Crystal  Symmetry  Case  Theory  Remark  Result  measured
Ga3B2NAs4  R3m  -  GGA-PBEsol  -  cell volume per atom 16.5 Å³/atom  -
tetragonal Zn$_{2}$SnTe$_{4}$  I$\bar{4}$, tetragonal  -  GGA-PBEsol  -  elastic constant C$_{33}$ 48.29 GPa; elastic constant C$_{44}$ 24.59 GPa; Poisson's ratio (Voigt–Reuss–Hill average) 0.258; longitudinal sound speed in the polycrystalline material 3.150 km s⁻¹; polycrystalline shear wave velocity 1.800 km s⁻¹; Debye temperature (elastic) 189.9 K  -
rhombohedral Mg$_{2}$Zn$_{3}$SSe$_{4}$  R3m, rhombohedral  (10$\bar{1}$0)-plane biaxial strain: +1.6%  r2SCAN meta-GGA  -  cell volume per atom 23.8 Å³/atom  -
rhombohedral In$_{3}$AlP$_{4}$  R3m, rhombohedral  +1.5% shear, axes [11$\bar{2}$0] and [0001]  DD-PBE0  -  calculated energy gap 1.72 eV  In3AlP4 (alloy, P63mc): band gap = 2.05 eV (nanostructure, 300 K, cathodoluminescence)
orthorhombic ZrNbN$_{2}$  Pmma, orthorhombic  -  r2SCAN meta-GGA  -  DOS within ~0.2 eV of E$_{F}$ 0.433 states/eV per atom  -
MgH4O2I2  C2/m  -  r2SCAN meta-GGA  without LO-TO splitting  highest phonon wavenumber at q = 0 (without LO–TO splitting) 3586 cm⁻¹  -
orthorhombic CuCN$_{2}$ (copper carbodiimide)  Cmcm, orthorhombic  -  HSE06 hybrid DFT  doubtful: it relaxed to a cell whose proportions differ from the given one's by over 8%  cell volume per atom 10.5 Å³/atom  volume = 10.86 Å³/atom (diffraction)
rhombohedral SnGe$_{2}$Si$_{3}$N$_{8}$  R$\bar{3}$m, rhombohedral  -  HSE06 hybrid DFT  -  calculated energy gap 3.30 eV  -
orthorhombic In$_{2}$Ga$_{4}$AlP$_{7}$  Imm2, orthorhombic  -2% uniaxial deformation along [100]  GGA-PBEsol  -  cell volume per atom 21.4 Å³/atom  -
D022 vanadium trialuminide  -  +4.5% shear, axes [100] and [001]  r²SCAN+rVV10  -  DOS within ~0.2 eV of E$_{F}$ 0.216 states/eV per atom; average Fermi velocity 2.028 10⁵ m/s  -
tetragonal RbCaH$_{2}$F  P4/mmm, tetragonal  -  CAM-B3LYP  -  cell volume per atom 18.2 Å³/atom  -
cubic Sr$_{3}$PbS$_{4}$  Pm$\bar{3}$m, cubic  -  DFT-LDA  -  bulk modulus B$_{0}$ 61 GPa  -
tetragonal Ca$_{2}$AgInSe$_{4}$  I$\bar{4}$2m, tetragonal  -  GGA-PBEsol  -  lowest zone-center optical phonon frequency (negative if imaginary) 33.53 cm⁻¹; direction-averaged optical dielectric constant 5.959; orientationally averaged refractive index in the long-wavelength limit 2.441  -
Ba3STe2  P-3m1  -  GGA-PBEsol  -  Debye temperature (elastic) 196.1 K  -
tetragonal LaCoAl$_{5}$  P4/mmm, tetragonal  4.5 GPa  MACE-MPA-0 (machine-learned potential)  -  cell volume per atom 17.6 Å³/atom  -
monoclinic YClBr$_{2}$  C2/m, monoclinic  -  r2SCAN meta-GGA  doubtful  CBM effective mass 1.60 m0  -